Experimentally, PbTiO3 (tetragonal, P4mm) has a density of 7.999 g/cm³ (single crystal). lead titanium oxide (PbTiO$_{3}$) in R$\bar{3}$c was studied in DFT-r2SCAN, where its lattice constant a equals 5.573 Å, its lattice constant c equals 13.63 Å, its density equals 8.232 g/cm³ and its mean distance to the nearest neighbour equals 2.115 Å.
Measurements on unstrained Zr5Te4 (I4/m) find a = 10.766, c = 3.842 Å (293 K, diffraction). zirconium telluride (Zr$_{5}$Te$_{4}$) in I4/m (biaxially strained by -3% in the (001) plane) was studied in DFT-r2SCAN, where its lattice constant a equals 10.53 Å, its lattice constant c equals 3.973 Å, its density equals 7.280 g/cm³, its mean distance to the nearest neighbour equals 2.913 Å, its shortest distance from Zr to its first shell of neighbours equals 2.898 Å and its longest distance from Zr to its first shell of neighbours equals 3.141 Å.
Si$_{2}$Te in Cmcm was studied in r²SCAN+rVV10, where its lattice constant a equals 3.977 Å, its lattice constant b equals 20.37 Å, its lattice constant c equals 3.832 Å, its density equals 3.933 g/cm³ and its mean distance to the nearest neighbour equals 2.418 Å.
Within r²SCAN+D3(BJ), WTiS$_{2}$Se$_{2}$ in P$\bar{6}$m2 (biaxially strained by -2.4% in the (0001) plane) is found to have a lattice constant a of 3.236 Å, a lattice constant c of 12.60 Å, a density of 6.594 g/cm³, a mean distance to the nearest neighbour of 2.463 Å, a shortest distance from Ti to its first shell of neighbours of 2.407 Å and a longest distance from Ti to its first shell of neighbours of 2.407 Å.
Si$_{7}$GeSn$_{6}$ in Imm2 (at p = 8 GPa) was studied in DFT-r2SCAN, where its lattice constant a equals 4.042 Å, its lattice constant b equals 4.077 Å, its lattice constant c equals 40.37 Å, its density equals 4.899 g/cm³, its mean distance to the nearest neighbour equals 2.454 Å and its shortest distance from Ge to its first shell of neighbours equals 2.534 Å.
Within DFT-r2SCAN, lanthanum silver oxide (LaAg$_{2}$O$_{4}$) in I4$_{1}$/a (biaxially strained by -1.5% in the (001) plane) is found to have a lattice constant a of 5.993 Å, a lattice constant c of 10.53 Å, a density of 7.350 g/cm³, a mean distance to the nearest neighbour of 2.116 Å, a shortest distance from Ag to its first shell of neighbours of 2.051 Å and a longest distance from Ag to its first shell of neighbours of 2.080 Å.
In experiments on TiPdGe (Pnma), a = 6.371, b = 3.857, c = 7.537 Å (X-ray diffraction, on the paper's own axes). TiPdGe in Pnma (+0.5% uniaxial strain along [001]) was studied in DFT-r2SCAN, where its lattice constant a equals 6.395 Å, its lattice constant b equals 3.837 Å, its lattice constant c equals 7.592 Å, its density equals 8.091 g/cm³, its mean distance to the nearest neighbour equals 2.527 Å and its shortest distance from Ti to its first shell of neighbours equals 2.655 Å.
Measurements on unstrained YCo5 (CaCu5 type, P6/mmm) find a density of 7.618 g/cm³ (X-ray density). Measurements on unstrained YCo5 (P6/mmm) find a = 4.94, c = 3.98 Å. Within DFT-PBEsol, the Y-Co compound YCo$_{5}$ in P6/mmm (+1% axial strain in the [11$\bar{2}$0] direction) is found to have a lattice constant a of 4.835 Å, a lattice constant c of 3.888 Å, a density of 8.036 g/cm³, a mean distance to the nearest neighbour of 2.458 Å, a shortest distance from Co to its first shell of neighbours of 2.383 Å and a longest distance from Co to its first shell of neighbours of 2.443 Å.
Y2ZnSnO6 in C2/m (at 5 GPa) was studied in DFT-r2SCAN, where its lattice constant a equals 9.678 Å, its lattice constant b equals 5.467 Å, its lattice constant c equals 5.442 Å, its density equals 6.322 g/cm³, its mean distance to the nearest neighbour equals 2.059 Å and its shortest distance from Y to its first shell of neighbours equals 2.181 Å.
Within DFT-r2SCAN, the Li-Nb-Co-Al compound LiNbCoAl in F$\bar{4}$3m is found to have a lattice constant a of 5.916 Å, a density of 5.958 g/cm³ and a mean distance to the nearest neighbour of 2.562 Å.
Within DFT-PBEsol, K$_{3}$AsP$_{2}$ in C2/c (+0.8% axial strain in the [100] direction) is found to have a lattice constant a of 9.722 Å, a lattice constant b of 9.736 Å, a density of 2.188 g/cm³, a mean distance to the nearest neighbour of 2.729 Å, a shortest distance from K to its first shell of neighbours of 3.221 Å and a mean transverse strain of -0.381 %.
tungsten titanium telluride (WTiTe$_{4}$) in Cmm2 was studied in r²SCAN+rVV10, where its lattice constant a equals 3.631 Å, its lattice constant b equals 14.12 Å, its lattice constant c equals 6.322 Å, its density equals 7.605 g/cm³ and its mean distance to the nearest neighbour equals 2.741 Å.
Within DFT-r2SCAN, Ni5AlAs in P4/mmm is found to have a lattice constant a of 3.616 Å, a lattice constant c of 6.341 Å, a density of 7.918 g/cm³ and a mean distance to the nearest neighbour of 2.370 Å.
Ti4Mo in I4/m was studied in DFT-r2SCAN, where its lattice constant a equals 7.247 Å, its lattice constant c equals 3.205 Å, its density equals 5.670 g/cm³, its mean distance to the nearest neighbour equals 2.664 Å, its shortest distance from Mo to its first shell of neighbours equals 2.664 Å and its longest distance from Mo to its first shell of neighbours equals 2.664 Å.
ZrAl3-type Pd3In in I4/mmm was studied in DFT-r2SCAN, where its lattice constant a equals 4.089 Å, its lattice constant c equals 15.36 Å, its density equals 11.23 g/cm³, its mean distance to the nearest neighbour equals 2.799 Å, its shortest distance from Pd to its first shell of neighbours equals 2.794 Å and its longest distance from Pd to its first shell of neighbours equals 2.891 Å.
silver lithium titanium sulfide (Ag$_{2}$Li$_{2}$TiS$_{4}$) in I$\bar{4}$2m was studied in DFT-PBEsol, where its lattice constant a equals 5.883 Å, its lattice constant c equals 10.55 Å, its density equals 3.691 g/cm³ and its mean distance to the nearest neighbour equals 2.360 Å.
When C5H10N10O2 (P-1) is measured, a = 7.296, b = 7.97, c = 10.126 Å (single crystal, 100 K, single-crystal X-ray diffraction, on the paper's own axes). Within r²SCAN+D3(BJ), C5H10N10O2 in P-1 (remark: doubtful: two programs disagree under rVV10) is found to have a lattice constant a of 7.170 Å.
Within DFT-PBE, the Tm-Cr-Mn-Fe compound TmCr$_{2}$Mn$_{2}$Fe$_{8}$ in Immm is found to have a lattice constant a of 4.688 Å, a lattice constant b of 8.265 Å and a lattice constant c of 8.341 Å.
MgCu$_{7}$S$_{5}$Se$_{3}$ in P3m1 was studied in DFT-r2SCAN, where its lattice constant a equals 3.740 Å, its lattice constant c equals 24.96 Å, its density equals 4.758 g/cm³, its mean distance to the nearest neighbour equals 2.272 Å, its shortest distance from Se to its first shell of neighbours equals 2.351 Å and its longest distance from Se to its first shell of neighbours equals 2.482 Å.
the Sc-Ti-In compound ScTi$_{4}$In$_{5}$ in P4/mmm was studied in DFT-PBEsol, where its lattice constant a equals 2.993 Å, its lattice constant c equals 21.18 Å, its density equals 7.094 g/cm³ and its mean distance to the nearest neighbour equals 2.968 Å.
scandium copper germanide (Sc$_{2}$Cu$_{6}$Ge) in C2/m (at p = 9 GPa) was studied in DFT-r2SCAN, where its lattice constant a equals 8.377 Å, its lattice constant b equals 5.124 Å, its lattice constant c equals 5.718 Å, its density equals 7.452 g/cm³, its mean distance to the nearest neighbour equals 2.400 Å and its shortest distance from Sc to its first shell of neighbours equals 2.687 Å.
When MgC2 (P42/mnm) is measured, a = 3.934, c = 5.021 Å (powder, diffraction) and the density is 2.1 g/cm³ (tetragonal). Within DFT-HSE06, magnesium carbide (MgC$_{2}$) in P4$_{2}$/mnm is found to have a lattice constant a of 3.926 Å, a lattice constant c of 4.943 Å, a density of 2.107 g/cm³, a mean distance to the nearest neighbour of 1.547 Å, a shortest distance from Mg to its first shell of neighbours of 2.154 Å and a longest distance from Mg to its first shell of neighbours of 2.154 Å.
Within DFT-r2SCAN, Ru2Al3 in I4/mmm is found to have a lattice constant a of 3.078 Å, a lattice constant c of 14.26 Å, a density of 6.958 g/cm³, a mean distance to the nearest neighbour of 2.540 Å, a shortest distance from Ru to its first shell of neighbours of 2.512 Å and a longest distance from Ru to its first shell of neighbours of 3.078 Å.
Within DFT-PBEsol, GaAl$_{2}$PAs$_{2}$ in Imm2 is found to have a lattice constant a of 3.961 Å, a lattice constant b of 11.88 Å, a lattice constant c of 5.601 Å, a density of 3.836 g/cm³, a mean distance to the nearest neighbour of 2.397 Å and a shortest distance from As to its first shell of neighbours of 2.447 Å.